Simulation summary

ordered GaP0.5As0.5 (space group Cm, no. 8), (001) plane strained biaxially by +4.5%, remaining dimensions unchanged / HSE06@PBE / calculated direct band gap 0.549 eV; vs measured: GaP0.5As0.5 (alloy, F-43m): smallest direct gap 2.04 eV (polycrystal, 1e+17 carriers per cm³, 300 K, electroreflectance)
Ni3Pt (space group R-3m, no. 166), moments aligned ferromagnetically / DFT-r2SCAN / magnetization M 0.65 μB/atom; vs measured: Ni0.75Pt0.25 (alloy): saturation moment per atom 0.44 μB
Cd5MgS6 (space group Cm, no. 8) / PET-OMat-S (machine-learned potential) / formation energy -0.78 eV/atom
GeAs2-type silicon diphosphide, +1.5% [010]/[001] shear strain / HSE06@PBE / calculated direct band gap 1.852 eV; vs measured: unstrained SiP2 (Pbam): optical gap 1.89 eV (300 K, optical absorption)
Ca3SeSi (space group Imma, no. 74), -2% equibiaxial strain in (001) / DFT-PBEsol / directionally averaged hole effective mass (harmonic mean) 0.565 m₀ / strain energy 3.283 meV/atom / average in-plane normal stress (+ tensile, − compressive) -0.907 GPa
Al3As2P (space group P3m1, no. 156) / PET-OMAD-S (machine-learned potential) / bulk elastic modulus 72 GPa
Se4V3 (space group C2/m, no. 12), +2% equibiaxial strain in (001) / DFT (LDA) / magnetization M 0.27 μB/atom
indium suboxide (In2O) (space group Pn-3m, no. 224) / DFT-PBEsol / lowest zone-center optical phonon frequency (negative if imaginary) -95.80 cm⁻¹
CPbSnTi (space group Pmm2, no. 25) / DFT-PBEsol / DOS within ~0.2 eV of E_F 0.607 states/eV per atom / spin polarization near E_F -13.52 % / maximum spin magnetic moment on a single atom 1.027 Bohr magnetons
NaNbSe2 (space group P63/mmc), +2.4% biaxial strain in the (0001) plane, other dimensions held / PBE0@PBE / calculated energy gap 1.42 eV
indium monosulfide (InS) (space group Pnnm, no. 58), starting from the P21/c structure / HSE06@PBE / calculated energy gap 2.14 eV; vs measured: band gap 2.11 eV (orthorhombic, single crystal, 10 K, optical absorption)
ordered KTa0.5Nb0.5O3 (space group Pm, no. 6) / HSE06@PBE / calculated direct band gap 4.047 eV